Computed values

| Formula | Space group | Case | Functional | Average volume per atom [Å^3/atom] | measured |
|---|---|---|---|---|---|
| tetragonal YVGe | I4/mmm | - | r2SCAN | 20.5 | - |
| RbBe(BF4)F2 | Pm | - | r2SCAN | 16.9 | - |
| Pt2Si3 | P63/mmc | no spin | r2SCAN | 15.9 | - |
| hexagonal Fe2O3 | P6_3/mmc | - | r2SCAN+U | 10.7 | Fe2O3 (R-3c): volume 10.06 Å³/atom (diffraction) |
| monoclinic CoMn2O5 | P2_1 | - | r2SCAN+U | 10.3 | - |
| tetragonal V4MnNiIrSn | P4/nmm | - | r2SCAN | 14.1 | - |
| Fe5PdSb4 | Cm | - | r2SCAN | 17.9 | - |
| monoclinic ZnGeSiO5 | P2_1 | - | r2SCAN | 13.7 | - |
| triclinic ordered InTe0.5S2.5 | P-1 | - | r2SCAN+rVV10 | 26.3 | - |
| tetragonal NiFeN | P4/mmm | - | r2SCAN | 9.7 | - |
| tetragonal Ni2HfZrS6 | I4_1md | - | r2SCAN+rVV10 | 19.6 | - |
| orthorhombic MgSnO | Pmma | - | r2SCAN+rVV10 | 15.3 | - |
| tetragonal SrCuO | P4/nmm | - | r2SCAN | 15.6 | - |
| hexagonal Mn3Se2S | P-6m2 | - | r2SCAN+rVV10 | 18.8 | - |
| orthorhombic Sr5VSb4 | Cmc2_1 | - | r2SCAN | 38.1 | - |
| monoclinic KFe2(HSeO3)(SeO3)3 | P2 | - | r2SCAN+U | 14.0 | - |
| triclinic CoPd2ZrO6 | P-1 | - | r2SCAN+U | 11.4 | - |
| orthorhombic La3Co4Ni11 | Cmmm | - | r2SCAN | 14.2 | - |
| orthorhombic La4Cu4O9 | Pmm2 | - | r2SCAN+U | 17.1 | - |
| monoclinic Ge3SiTe5 | P2_1/c | - | r2SCAN+rVV10 | 30.5 | - |
| orthorhombic Co2Pd16Ge9 | Amm2 | - | r2SCAN | 14.9 | - |
| Ba2TiO4 | I4/mmm | - | r2SCAN | 15.3 | Ba2TiO4 (P21/c): volume 17.65 Å³/atom (diffraction) |
| orthorhombic Li2CaCrC2H2 | Cmcm | - | r2SCAN | 11.6 | - |
| orthorhombic MnAl(AsO4)2 | P2_12_12 | - | HSE06 | 15.9 | - |
| monoclinic CaFe2ScN3 | Cm | - | r2SCAN | 12.5 | - |
| alpha-PbO2-type GeO2 | - | - | r2SCAN+U | 9.1 | GeO2 (P42/mnm): volume 9.23 Å³/atom (diffraction) |
| tetragonal VO | P4_2/mmc | - | r2SCAN+U | 12.1 | VO (Fm-3m): volume 8.74 Å³/atom (diffraction) |
| trigonal NiZnP2 | P-3m1 | - | r2SCAN | 14.3 | - |
| monoclinic ScGeNbO6 | P2_1/c | - | r2SCAN | 10.8 | - |
| CuAuCrO5 | Pnma | - | r2SCAN+U | 13.9 | - |
| rhombohedral BaPbLa2Ni2Ru2O12 | R-3 | - | r2SCAN | 12.3 | - |
| monoclinic AuGeSe3 | P2_1/c | - | r2SCAN+rVV10 | 27.0 | - |